First-principles data

CoSn₂ (cobalt distannide) in I4/mcm, #140, +2.4% strain applied along the [100] axis
functional: DFT-r2SCAN
calculated electronic band gap: 0.0 eV

PdZn₂ in P4/mmm, #123
functional: DFT (LDA)
remark: doubtful: it includes the strain energy of another functional's geometry
ΔEf: -0.3 eV atom⁻¹

PtTe in Cmcm, #63
functional: r2SCAN+SOC
DOS near EF (about ±0.2 eV): 0.422 states/eV per atom
average band velocity magnitude at EF: 7.847 10⁵ m/s

AsIn₆P₂Sb₃ in C2/m, #12
functional: DFT-HSE06
ΔEf: 0.0 eV atom⁻¹

Pb2Sn2Se2TeS in Cm, -1.6% uniaxial strain along [010]
functional: DFT-PBEsol
atomic volume: 28 A^3/atom

ScTiSnN in P63mc
functional: mBEEF
remark: doubtful: it includes the strain energy of another functional's geometry
ΔEf: -1.2 eV atom⁻¹

LaNbO₄ (lanthanum niobate) in P2/c, #13
functional: DFT-HSE06
calculated electronic band gap: 4.9 eV
experimental value: LaNbO4 (monoclinic fergusonite, C2/c): band gap = 4.35 eV (powder, UV-vis diffuse reflectance)

TiNbAlC in P-3m1
functional: optB86b-vdW
ΔEf: -0.7 eV atom⁻¹

GeSi₂Sn in Fmm2, #42, uniaxially strained by +1.5% along [001], zero transverse strain
functional: DFT-r2SCAN
E(ε) − E(0): 1.946 meV/atom
uniaxial tensile stress (negative in compression): 1.740 GPa

HgK₂S₃SeSi in Cm, #8
functional: DFT-PBEsol
static dielectric constant ε0: 11

AsBa₄BiO₈ in Cmmm, #65
functional: SevenNet-0+D3(BJ) (machine-learned potential)
min. optical phonon freq. at Γ (imag. as negative): 31.97 cm-1

Cu₂GeTe₃ (copper germanium telluride) in Imm2, #44
functional: HISS
DOS near EF (about ±0.2 eV): 0.044 states/eV per atom